Calculated properties

CNZr₂ in P4/mmm, +2.25% axial strain in the [100] direction | GGA-PBEsol | lattice parameter c 4.593 angstrom | ρ_calc 6.974 g/cm^3 | average nearest-neighbor distance 2.296 angstrom | shortest center-to-vertex distance in the Zr coordination polyhedron 2.296 angstrom | distance from Zr to its farthest first-shell neighbor 2.325 angstrom | mean transverse strain ε_trans -0.495 %
CsF₆RbSn in P3m1, (10-10) in-plane biaxial strain of +1% | GGA-PBEsol | lattice parameter c 4.958 angstrom | ρ_calc 4.558 g/cm^3 | average nearest-neighbor distance 2.218 angstrom | shortest center-to-vertex distance in the Sn coordination polyhedron 1.990 angstrom | distance from Sn to its farthest first-shell neighbor 1.995 angstrom | ε_⊥ (normal to the (10-10) plane) -0.796 %
La2FeAlO6 in R-3, +0.8% biaxial strain in the (0001) plane | GGA-PBEsol (remark: doubtful: the cell may not be fully relaxed) | lattice parameter c 13.10 angstrom | ρ_calc 6.860 g/cm^3 | average nearest-neighbor distance 2.008 angstrom | shortest center-to-vertex distance in the Al coordination polyhedron 1.890 angstrom | distance from Al to its farthest first-shell neighbor 1.890 angstrom | ε_⊥ (normal to the (0001) plane) 0.823 %
defect chalcopyrite Al₂CdTe₄ in I-4, +1% axial strain in the [100] direction | GGA-PBE | lattice parameter c 11.89 angstrom | ρ_calc 4.749 g/cm^3 | average nearest-neighbor distance 2.692 angstrom | shortest center-to-vertex distance in the Cd coordination polyhedron 2.878 angstrom | distance from Cd to its farthest first-shell neighbor 2.878 angstrom | mean transverse strain ε_trans -0.293 %; vs lab value: unstrained Al2CdTe4 (defect chalcopyrite (uncertain), I-4): a = 6.011, c = 12.21 Å (298 K); unstrained Al2CdTe4 (defect chalcopyrite, I-4): density 5.1 g/cm³ (structure assignment uncertain)
ThCr2Si2-type BaRh2As2 in I4/mmm, -1% uniaxial strain along [100] | r²SCAN | lattice parameter c 13.09 angstrom | ρ_calc 7.674 g/cm^3 | average nearest-neighbor distance 2.636 angstrom | shortest center-to-vertex distance in the As coordination polyhedron 2.439 angstrom | distance from As to its farthest first-shell neighbor 2.451 angstrom | mean transverse strain ε_trans 0.334 %; vs lab value: unstrained BaRh2As2 (tetragonal ThCr2Si2 type, I4/mmm): a = 4.056, c = 12.797 Å (293 K, single crystal X-ray diffraction)
BiSb₃Se₆ in R3m, (0001) in-plane biaxial strain of -3% | PBE+D3(BJ) | lattice parameter c 58.07 angstrom | ρ_calc 6.712 g/cm^3 | average nearest-neighbor distance 2.825 angstrom | shortest center-to-vertex distance in the Sb coordination polyhedron 2.778 angstrom | distance from Sb to its farthest first-shell neighbor 2.959 angstrom | ε_⊥ (normal to the (0001) plane) 3.182 %
CuN₂Sb in I-42d | LDA (remark: doubtful) | lattice parameter c 9.485 angstrom | average distance from the Sb site to its 4 nearest neighbors 2.039 angstrom
C₄Si₃Ta in P3m1, +1.6% axial strain in the [11-20] direction | GGA-PBEsol | lattice parameter c 21.07 angstrom | ρ_calc 5.723 g/cm^3 | average nearest-neighbor distance 1.928 angstrom | shortest center-to-vertex distance in the Si coordination polyhedron 1.893 angstrom | distance from Si to its farthest first-shell neighbor 1.925 angstrom | mean transverse strain ε_trans -0.308 %
Cr2CN in P-6m2, +1.2% biaxial strain in the (10-10) plane | GGA-PBEsol | lattice parameter c 10.44 angstrom | ρ_calc 6.680 g/cm^3 | average nearest-neighbor distance 2.009 angstrom | shortest center-to-vertex distance in the Cr coordination polyhedron 1.991 angstrom | distance from Cr to its farthest first-shell neighbor 2.036 angstrom | ε_⊥ (normal to the (10-10) plane) -0.627 %
ZrSiO4 in I41/amd, +1% biaxial strain in the (100) plane | r²SCAN | lattice parameter c 6.056 angstrom | ρ_calc 4.561 g/cm^3 | average nearest-neighbor distance 1.714 angstrom | shortest center-to-vertex distance in the O coordination polyhedron 1.631 angstrom | distance from O to its farthest first-shell neighbor 1.632 angstrom | ε_⊥ (normal to the (100) plane) -0.519 %; vs lab value: unstrained ZrSiO4 (zircon, I41/amd): a = 6.604, c = 5.98 Å (natural), density 4.56 g/cm³ (theoretical density)
AgPb₃ in I4/mmm, (100) in-plane biaxial strain of -0.75% | GGA-PBEsol | lattice parameter c 9.460 angstrom | ρ_calc 11.41 g/cm^3 | average nearest-neighbor distance 3.319 angstrom | shortest center-to-vertex distance in the Ag coordination polyhedron 3.311 angstrom | distance from Ag to its farthest first-shell neighbor 3.383 angstrom | ε_⊥ (normal to the (100) plane) 1.279 %
α-GeTe in R3m, (10-10) in-plane biaxial strain of -0.8% | GGA-PBEsol | lattice parameter c 10.36 angstrom | ρ_calc 6.454 g/cm^3 | average nearest-neighbor distance 2.817 angstrom | shortest center-to-vertex distance in the Te coordination polyhedron 2.817 angstrom | distance from Te to its farthest first-shell neighbor 3.099 angstrom | ε_⊥ (normal to the (10-10) plane) 0.512 %; vs lab value: unstrained GeTe (rhombohedral, R3m): a = 4.156, c = 10.663 Å, density 6.19 g/cm³